Calculated properties

Fe2Co3Pd5 [#123] / r2SCAN meta-GGA / average volume per atom 13.2 Å³ per atom
zinc-blende SnGe / r2SCAN meta-GGA / average volume per atom 28.8 Å³ per atom
Na2IrN [Immm] / r2SCAN meta-GGA / average volume per atom 17.7 Å³ per atom
BaTa16Ru9 [#129] / r2SCAN meta-GGA / average volume per atom 18.4 Å³ per atom
Au4Ti3O8 [#166] / r2SCAN meta-GGA / average volume per atom 12.9 Å³ per atom
InI [Fm-3m] / HSE06 hybrid DFT / average volume per atom 43.6 Å³ per atom [experiment: InI (Cmcm): volume = 37.35 Å³/atom (diffraction)]
BeTi(AsO4)2 [#82] / HSE06 hybrid DFT / average volume per atom 16.3 Å³ per atom
B7C2N7 [#8] / r2SCAN meta-GGA / average volume per atom 9.3 Å³ per atom
CaLa2Co2ThO8 [#123] / HSE06 hybrid DFT / average volume per atom 13.8 Å³ per atom
KCoMnTe2 [#9] / r2SCAN meta-GGA / average volume per atom 27.4 Å³ per atom
double perovskite Sr2AlTaO6 [Fm-3m] / r2SCAN meta-GGA / average volume per atom 11.8 Å³ per atom
W35C37 [#156] / r2SCAN meta-GGA / average volume per atom 10.4 Å³ per atom
BC2N [#8] / r2SCAN meta-GGA / average volume per atom 9.2 Å³ per atom
K2LiVO4 [#36] / r2SCAN meta-GGA / average volume per atom 15.5 Å³ per atom [experiment: K2LiVO4 (C2/m): volume = 15.24 Å³/atom (diffraction)]
ReB3 [P-6m2] / r2SCAN meta-GGA / average volume per atom 8.4 Å³ per atom
MnGeO4 [#60] / r2SCAN+rVV10 / average volume per atom 9.1 Å³ per atom
Ta5Fe5Ru5Ga3Al2 [#129] / r2SCAN meta-GGA / average volume per atom 13.9 Å³ per atom
NaMg2AlO4 [#31] / HSE06 hybrid DFT / average volume per atom 12.0 Å³ per atom
Pb31TeSe32 [#12] / HSEsol / average volume per atom 28.4 Å³ per atom
Co2GeO6 [#136] / r2SCAN meta-GGA / average volume per atom 8.8 Å³ per atom
Bi2Te3 [#164] / r2SCAN+D4 / average volume per atom 36.0 Å³ per atom [experiment: Bi2Te3 (R-3m): volume = 33.87 Å³/atom (diffraction)]
CoNi2N [#65] / r2SCAN meta-GGA / average volume per atom 10.0 Å³ per atom
Na3SrNb4O12 [#105] / r2SCAN meta-GGA / average volume per atom 12.2 Å³ per atom
NaScTi6N8 [#225] / r2SCAN meta-GGA / average volume per atom 9.8 Å³ per atom
Ga3BN4 [#8] / r2SCAN+rVV10 / average volume per atom 9.9 Å³ per atom
Mg2AlGe2P5 [#20] / r2SCAN meta-GGA / average volume per atom 21.7 Å³ per atom
ThPt3 [#194] / r2SCAN meta-GGA / average volume per atom 18.8 Å³ per atom
In2Ga13RhO24 [#1] / r2SCANh / average volume per atom 10.7 Å³ per atom
W2SiO6 [#62] / r2SCAN+U / average volume per atom 11.7 Å³ per atom
TiTaN2 [Cm] / r2SCAN meta-GGA / average volume per atom 10.8 Å³ per atom
V3FePt2 [#123] / r2SCAN meta-GGA / average volume per atom 13.5 Å³ per atom
Y2BiSbO7 [#20] / r2SCAN meta-GGA / average volume per atom 13.7 Å³ per atom